Computed values

When zinc-blende InP in F-43m is calculated with DFT-PBEsol (remark: doubtful), the ε(0) is 15. In the lab, it shows a static permittivity of 12.5 (cubic, 298 K).
When ScGaAl2N4 in P4/mmm is calculated with DFT-r2SCAN (remark: doubtful), the ε(0) is 46.
We ran DFT-PBEsol on AuKS in Cmcm and found that its ε(0) is 10.
We ran DFT-PBEsol on HfO2 in P4_2/nmc ((001) in-plane biaxial strain of -0.8%) and found that its ε(0) is 47. In the lab, unstrained HfO2 (phase not stated) shows a static permittivity of 25 (bulk value).
We ran DFT-PBE on SnS2 in I-42d and found that its ε(0) is 9. When SnS2 (P-3m1) is measured, the static permittivity is 6.2 (along c).
When HfGeO4 in P-42_1m ((001) in-plane biaxial strain of +1.2%) is calculated with DFT-PBEsol, the ε(0) is 24.
When BiLaS3 in P3m1 is calculated with DFT-PBE, the ε(0) is 36.
When pyrochlore-type In2Si2O7 (at p = 6 GPa) is calculated with DFT-PBEsol, the ε(0) is 16.
We ran PBE+D3(BJ) on ordered AlSe0.5S0.5 in P-3m1 and found that its ε(0) is 8.
We ran DFT-PBEsol on ordered Sn0.75Si0.25O2 in P2 (at the lattice parameters of Sn3GeO8) (remark: doubtful) and found that its ε(0) is 15.
We ran DFT-PBEsol on SnNa2TeO6 in R-3 (remark: doubtful) and found that its ε(0) is 26.
When spinel CdY2S4 in Fd-3m ((001) in-plane biaxial strain of +0.5%) is calculated with DFT-PBEsol (remark: doubtful), the ε(0) is 14.
We ran DFT-PBE on MgSe in P6_3mc and found that its ε(0) is 7.
When Rb2PtC2 in P-3m1 is calculated with DFT-PBEsol (remark: doubtful), the ε(0) is 14.
We ran DFT-r2SCAN on Sc2InN3 in Immm (-3.6% uniaxial strain along [100]) and found that its ε(0) is 40.
We ran DFT-PBE on Cd2BaP2 in P-3m1 ((0001) in-plane biaxial strain of +0.8%) (remark: doubtful) and found that its ε(0) is 25.
We ran PBE+D3 on ordered KCl0.5Br0.5 in P4/mmm (at p = 4.5 GPa) and found that its ε(0) is 4.
We ran DFT-PBEsol on NaBH4 in P4_2/nmc (P42/nmc before relaxation) and found that its ε(0) is 7.
When Cs2FCl in R-3m ((0001) in-plane biaxial strain of +1.2%) is calculated with DFT-PBEsol, the ε(0) is 9.
We ran DFT-PBE on anti-Ruddlesden-Popper Ca4Sb2O (remark: doubtful) and found that its ε(0) is 36.
When WSTe in R3m ((0001) in-plane biaxial strain of +1%) is calculated with PBE+D3(BJ), the ε(0) is 16.
When ordered MgGe0.5Si0.5N2 in Pc is calculated with DFT-r2SCAN, the ε(0) is 8.
When ZrNF in F-43m (+0.5% [001] uniaxial strain) is calculated with DFT-PBEsol, the ε(0) is 36.
We ran DFT-r2SCAN on ordered Hf0.75Zr0.25O2 in P-42m (-2% [001] uniaxial strain) and found that its ε(0) is 67.